formula, space group, system, method, remark, result, experiment
ordered Ga1.5Al0.5O3, No. 8, -, HSE06@PBE, -, computed smallest direct gap 4.282 eV, "Ga1.5Al0.5O3 (alloy, monoclinic beta, C2/m): band gap 5.15 eV (film, XPS energy loss onset)"
ScCoO3, No. 194, at 3 GPa, PW91, -, density of states within about 0.2 eV of the Fermi level 0.480 states/eV per atom; spin polarisation near the Fermi level -79.53 %; largest spin moment on one atom 1.442 μB, -
Ni4Pd, No. 71, -, PET-OMat-S (machine-learned potential), -, shear modulus (Hill average) 77.12 GPa; Young's modulus (Hill average) 204.0 GPa, -
ScInS3, -, atomically thin sheet, HSE06 hybrid DFT, doubtful, electron affinity 3.8 eV, -
TiMoTe4, No. 10, -, SCAN, doubtful: it includes the strain energy of another functional's geometry, formation energy -0.4 eV per atom, -
wurtzite ZnS, -, -, DFT (PBE), -, density 4.005 g/cm³; mean distance to the nearest neighbour 2.357 Å; lattice constant a 3.846 Å; lattice constant c 6.308 Å; mean distance from the Zn site to its 4 nearest neighbours 2.359 Å, "density 4.09 g/cm³ (wurtzite 2H, X-ray density), a = 3.811, c = 6.234 Å (wurtzite, 300 K)"
Sn3Pb3SeS2Te3, No. 8, -, rev-vdW-DF2, doubtful: the gap is so narrow that the bands may be inverted, hole mass (harmonic mean over directions) 0.119 m_e, -
Nb4CO3, No. 47, -, DFT (PBEsol), -, density 8.219 g/cm³; mean distance to the nearest neighbour 2.169 Å; lattice constant a 2.966 Å; lattice constant b 4.397 Å; lattice constant c 6.687 Å; mean distance from the O site to its 6 nearest neighbours 2.251 Å, -
BaPbPI, No. 25, -, TPSS, -, volume 49 Å³ per atom, -
rutile TiO2, P42/mnm, -, rigid-ion Morse (force field), -, elastic constant C44 134.8 GPa; Poisson's ratio (Hill average) 0.257, "C44 125 GPa (rutile, single crystal, 293 K), Poisson's ratio 0.278 (rutile)"
Bi2O2Se, I4/mmm, +1.6% biaxial strain in the (001) plane, GLLB-SC, -, computed smallest direct gap 2.305 eV, -
BaZn, Pm-3m, -, DFT (PBE), -, bulk modulus 21 GPa, -
NiO2, Fd-3m, -, PBE+D3(BJ), -, shear modulus (Hill average) 59.61 GPa; Young's modulus (Hill average) 150.2 GPa; energy relative to the R-3m structure -3.54 meV/atom, -
ordered MoSi0.5Ge1.5, No. 38, -, DFT (PBE), -, formation energy -0.2 eV per atom, -
InGa2N3, Cm, -2% biaxial strain in the (001) plane, GFN1-xTB (tight binding), -, "energy relative to the unstrained cell 5.303 meV/atom; mean in-plane stress, positive in tension -3.063 GPa", -
Si6Ge5Sn, No. 8, -, GFN1-xTB (tight binding), -, shear modulus (Hill average) 34.99 GPa; Young's modulus (Hill average) 91.01 GPa; Poisson's ratio (Hill average) 0.301; Vickers hardness (empirical estimate) 5.283 GPa; longitudinal speed of sound in a polycrystal 5.675 km/s, -